Computed values

DFT (LDA) gives NaO3 [P21] a density of states within about 0.2 eV of the Fermi energy of 1.134 states/eV per atom. r²SCAN+SOC gives Hf₂AlSi₂ [Immm, orthorhombic] ((010) in-plane biaxial strain of -0.8%) a density of states within about 0.2 eV of the Fermi energy of 0.372 states/eV per atom, an elastic strain energy of 1.846 meV per atom and an average of the two in-plane principal stresses (tension taken as positive) of -2.236 GPa. PET-OMAD-S (machine-learned potential) gives Sc₆AlN₇ [Immm, orthorhombic] ((001) in-plane biaxial strain of +0.8%) (remark: without LO-TO splitting) an ω_max(Γ) of 690 cm^-1. N12 predicts that Cs₂RbMg₃H₉ [R-3m, rhombohedral] has a hole effective mass (harmonic mean over directions) of 1.085 m_0. DFT-PBEsol predicts that Y₃Rh₂Ag [P4/mmm, tetragonal] (using the Sc₃Rh₂Ag cell parameters) has a phonon resistivity ρ_ph perpendicular to c at room temperature of 14.14 uOhm cm, a phonon-limited resistivity along the c axis at room temperature of 18.34 uOhm cm, an EPC constant λ of 0.360 and an electronic mean free path ℓ at room temperature of 8.343 nm. DFT-PBEsol predicts that Ag [Fm-3m] (-0.8% uniaxial strain along [111]) has a calculated energy band gap of 0.00 eV. Experimentally, unstrained Ag (Fm-3m) has a band gap of 0 eV (a metal, no gap). DFT-PBEsol predicts that Ba₂LaAsO₆ [Fm-3m, cubic] (remark: without LO-TO splitting) has an ω_max(Γ) of 728 cm^-1. PET-OMAD-S (machine-learned potential) predicts that Y₆In₂O [Fm-3m, cubic] has a V/N of 24.4 Å3/atom. DFT (r2SCAN) gives YInF6 [Fm-3m] an enthalpy of formation of -3.60 eV/atom. LAK gives ZnNbPt₂ [P4/mmm, tetragonal] a V/N of 15.9 Å3/atom. hybrid DFT (HSE06) gives Cs2KTlF4 [Cm] (remark: doubtful: it includes the strain energy of another functional's geometry) an energy of mixing ΔE_mix (reference states: Cs₃TlF₄ and K₃TlF₄, both in space group R3m) of 23.14 meV per atom. SevenNet-l3i5 (machine-learned potential) predicts that FeB-type HfSi has a V/N of 17.2 Å3/atom. As measured, it has a volume of 16.97 Å³/atom (diffraction). DFT (r2SCAN) predicts that Sn₂SiC [P3m1, trigonal] (remark: without LO-TO splitting) has an ω_max(Γ) of 544 cm^-1. DFT (r2SCAN) predicts that ordered In₀.₇₅Ga₀.₂₅P₀.₂₅Sb₀.₇₅ [R3m, rhombohedral] has a lowest zone-centre optic mode frequency (negative when imaginary) of 30.17 cm^-1. r²SCAN+rVV10 predicts that Fr5CuO2Po [P4/mmm] (+1.5% uniaxial strain along [110]) has a V/N of 39.7 Å3/atom. DFT-PBEsol predicts that SnSi₂ [I4₁/amd, tetragonal] ((001) in-plane biaxial strain of -2.25%) has an elastic strain energy of 9.788 meV per atom and an average of the two in-plane principal stresses (tension taken as positive) of -2.941 GPa. GFN1-xTB (tight binding) predicts that ordered In₀.₅Ga₀.₅As₀.₇₅Sb₀.₂₅ [P3m1, trigonal] (remark: without LO-TO splitting) has an ω_max(Γ) of 247 cm^-1. hybrid DFT (HSE06) predicts that SrCl2 [P42/mnm] (on the lattice of CaCl2) has a calculated energy band gap of 7.13 eV. In experiments on unstrained SrCl2 (Fm-3m), the band gap is 7.5 eV (Cl K and L2). DFT-PBEsol predicts that ordered Ga₀.₂₅Al₀.₇₅N [R-3m, rhombohedral] ((0001) in-plane biaxial strain of -2%) has a V/N of 8.3 Å3/atom. BEEF-vdW predicts that Pt₄Pd₃Si [I4/mmm, tetragonal] has a V/N of 15.4 Å3/atom. hybrid DFT (HSE06) predicts that Cs2SrF4 [I4/mmm] (+1% biaxial strain in the (001) plane) has a calculated energy band gap of 7.55 eV. DFT-PBEsol predicts that Nb₃Sc₂Zn [P4/mmm, tetragonal] (using the Zr₃Sc₂Zn cell parameters) has a density of states within about 0.2 eV of the Fermi energy of 1.145 states/eV per atom. DFT-PBEsol predicts that PbCd₅Se₆ [R3, rhombohedral] (remark: doubtful) has a static dielectric constant ε_0 of 11.6. DFT (r2SCAN) gives TiCo₃ [R-3m, rhombohedral] (remark: doubtful) a cell length a of 5.072 Å, a lattice constant c of 6.211 Å, a density ρ of 8.088 g cm⁻³, a mean NN distance of 2.536 Å and an average distance d_avg from Ti to the 12 nearest atoms of 2.536 Å. TASK gives ordered In₀.₆Al₀.₄As [I-4m2, tetragonal] a calculated direct band gap of 1.470 eV. DFT (LDA) gives BaAsH [R3m, rhombohedral] an enthalpy of formation of -0.78 eV/atom. DFT (r2SCAN) gives RaS [P63/mmc] a highest Gamma-point phonon wavenumber of the calculated cell of 243.2 cm^-1. DFT-PBEsol predicts that MgScZr₂C [P4/mmm, tetragonal] has a C33 of 207.8 GPa, a C44 of 73.75 GPa, an intraband plasma frequency ω_p (isotropic average) of 3.307 eV, a Drude ħω_p (ab-plane component) of 3.370 eV, a ħω_p,c of 3.175 eV and a direction-averaged ρλ of 16.82 10⁻¹⁶ Ω m². r²SCAN+rVV10 gives Li₂CdI₄ [I-42m, tetragonal] an electron effective mass of 0.40 m_0. SevenNet-l3i5 (machine-learned potential) predicts that Ag₃SO₄F [P-43m, cubic] ([110] axis strained by -3%, remaining dimensions unchanged) has a lowest zone-centre optic mode frequency (negative when imaginary) of 29.56 cm^-1. r²SCAN+D3(BJ)-ATM predicts that BaScAgTe₂Se [Cmcm, orthorhombic] has a V/N of 28.5 Å3/atom. SevenNet-0 (machine-learned potential) gives Cs₅AuS₂Se [P4/mmm, tetragonal] an enthalpy of formation of -0.88 eV/atom.